Calculated properties

[optB88-vdW] Ti2MoIrSi4 in Pm (remark: doubtful: the average over energy may be far from the value at the Fermi level itself, and can even change the other way): average DOS within approximately ±0.2 eV of the Fermi level = 0.550 states/eV per atom
[DFT-PBE] WCrO4 in Cmmm: largest on-site spin moment = 2.672 Bohr magnetons
[GFN1-xTB (tight binding)] alpha-gallia, +2% [0001] uniaxial strain: mean atomic volume = 10.5 Å³ per atom [lab value: unstrained Ga2O3 (C2/m): volume 10.44 Å³/atom (273 K, diffraction)]
[DFT-PBE] ordered Zr₀.₅Ti₀.₅O₂ in No. 115: unit-cell parameter a = 3.510 Å, unit-cell edge length c = 5.264 Å, D_calc = 5.200 g/cm³, average nearest-neighbor distance = 1.987 Å [lab value: Zr0.5Ti0.5O2 (orthorhombic, Pbcn): density 5.06 g/cm³]
[DFT (LDA)] Cu₉PrMg₂ in No. 194: mean atomic volume = 13.7 Å³ per atom
[DFT-PBE] AlBP₂ in No. 6, +1% [001] uniaxial strain: orientationally averaged effective hole mass (harmonic average) = 0.365 m_0, strain energy Es = 1.085 meV per atom, uniaxial stress σ (positive in tension) = 2.310 GPa
[DFT (r2SCAN)] Hf₂ScRbO₆ in No. 38, P = 7.5 GPa (remark: doubtful): electron effective mass = 2.13 m_0
[SevenNet-l3i5 (machine-learned potential)] B2 MnAu in Pm-3m, -1.5% biaxial strain in the (111) plane: mean atomic volume = 16.6 Å³ per atom
[GLLB-SC] cubic CsSnBr3 in Pm-3m, +1% uniaxial strain along [110]: orientationally averaged effective hole mass (harmonic average) = 0.108 m_0
[rev-vdW-DF2] Sn₂CdO₃ in No. 129, lattice fixed to that of MgSn₂O₃: average nearest-neighbor distance = 2.213 Å, ⟨dNN⟩ (Cd site, 4-fold coordination) = 2.167 Å
[GFN1-xTB (tight binding)] MoSi₃C₄ in No. 156: average DOS within approximately ±0.2 eV of the Fermi level = 0.437 states/eV per atom
[HSE06@PBE] elpasolite caesium lithium yttrium chloride, -2.4% [001] uniaxial strain: calculated energy gap = 6.52 eV [lab value: unstrained Cs2LiYCl6 (Fm-3m): band gap 7.5 eV (estimate from optical spectroscopy)]
[GLLB-SC] SrPbPI in Pmm2, on the lattice of SrPbAsI: calculated direct band gap = 1.847 eV
[DFT (r2SCAN)] CdSeMoO₆, free-standing 2D crystal: unit-cell parameter a = 5.183 Å, average nearest-neighbor distance = 1.806 Å, out-of-plane distance between the outermost atoms = 7.848 Å, distance from cadmium to the closest atom in its first coordination shell = 2.215 Å, longest center-to-vertex distance in the Cd coordination polyhedron = 2.215 Å
[DFT-PBE] WRuCo6 in P-6m2: calculated energy gap = 0.00 eV
[DFT-PBEsol] Cu (copper): average DOS within approximately ±0.2 eV of the Fermi level = 0.296 states/eV per atom, mean Fermi speed = 10.98 10⁵ m/s, Voigt–Reuss–Hill shear modulus = 59.24 GPa, E_VRH = 158.8 GPa, polycrystalline Poisson's ratio ν (Hill average) = 0.341, longitudinal sound velocity vl (polycrystalline) = 5.131 km s⁻¹ [lab value: shear modulus 48.3 GPa (fcc), Young's modulus 120 GPa (fcc), Poisson's ratio 0.326, longitudinal speed of sound 4700 m/s (typical value)]
[DFT (r2SCAN)] La₂AsF₂Cl in No. 99 (remark: without LO-TO splitting): ω_max(Γ) = 303 cm^-1
[DFT-PBEsol] Sc₂YLaO₆ in No. 225, lattice fixed to that of LaYAl₂O₆: orientationally averaged effective hole mass (harmonic average) = 0.633 m_0
[DFT-PBEsol] BiAlO₄ in No. 154 (remark: without LO-TO splitting): ω_max(Γ) = 826 cm^-1
[DFT-PBE] C15 NaAu₂, -1.5% [110] uniaxial strain: mean atomic volume = 20.7 Å³ per atom [lab value: unstrained NaAu2 (Fd-3m): volume 20.16 Å³/atom (diffraction)]
[PBE+D3(BJ)] Hf₃S₄Se₂ in No. 164, (0001) biaxial strain, ε = -1%: unit-cell parameter a = 3.601 Å, unit-cell edge length c = 17.67 Å, D_calc = 6.875 g/cm³, average nearest-neighbor distance = 2.573 Å, distance from selenium to the closest atom in its first coordination shell = 2.645 Å, longest center-to-vertex distance in the Se coordination polyhedron = 2.645 Å
[DFT-PBEsol] CdS (cadmium(II) sulfide) in No. 156, (0001) biaxial strain, ε = +1.5%: mean atomic volume = 25.2 Å³ per atom [lab value: unstrained CdS (F-43m): volume 24.81 Å³/atom (diffraction)]
[DFT-PBEsol] NbZrPb₂O₆ in No. 123, -2.4% [100] uniaxial strain: unit-cell edge length c = 4.100 Å, D_calc = 8.454 g/cm³, average nearest-neighbor distance = 2.175 Å, distance from lead to the closest atom in its first coordination shell = 2.823 Å, longest center-to-vertex distance in the Pb coordination polyhedron = 2.946 Å, average transverse strain = 0.998 %
[PBE+D3] LaCuAg₂Cl₆ in No. 225, P = 2 GPa: mean atomic volume = 25.9 Å³ per atom
[DFT-PBE] SnZrBa₂O₆ in No. 123, -3% [001] uniaxial strain: orientationally averaged effective hole mass (harmonic average) = 1.117 m_0
[DFT (r2SCAN)] ordered Ta₀.₅Nb₀.₅P in No. 156 (remark: doubtful): average DOS within approximately ±0.2 eV of the Fermi level = 0.412 states/eV per atom
[DFT (r2SCAN)] ordered PbZr₀.₅Ti₀.₅O₃ in No. 25 (remark: without LO-TO splitting): ω_max(Γ) = 729 cm^-1
[DFT-PBE] MgS in P63mc: mean atomic volume = 23.1 Å³ per atom [lab value: MgS (Fm-3m): volume 17.61 Å³/atom (diffraction)]
[DFT-PBEsol] CoPt₂Fe₆Mn in No. 99: formation energy per atom = -0.04 eV atom⁻¹
[DFT-PBEsol] GaZn₂LaAs in No. 129: formation energy per atom = -0.53 eV atom⁻¹
[DFT-PBEsol] OsGe in No. 198, (111) in-plane biaxial strain of +1.6%, no out-of-plane cell relaxation (remark: without LO-TO splitting): ω_max(Γ) = 306 cm^-1
[GW (G0W0 from PBE)] thallium indium sulfide-II in No. 166: calculated direct band gap = 1.677 eV [lab value: TlInS2 (monoclinic layered, C2/c): smallest direct gap 2.28 eV (300 K, optical measurements)]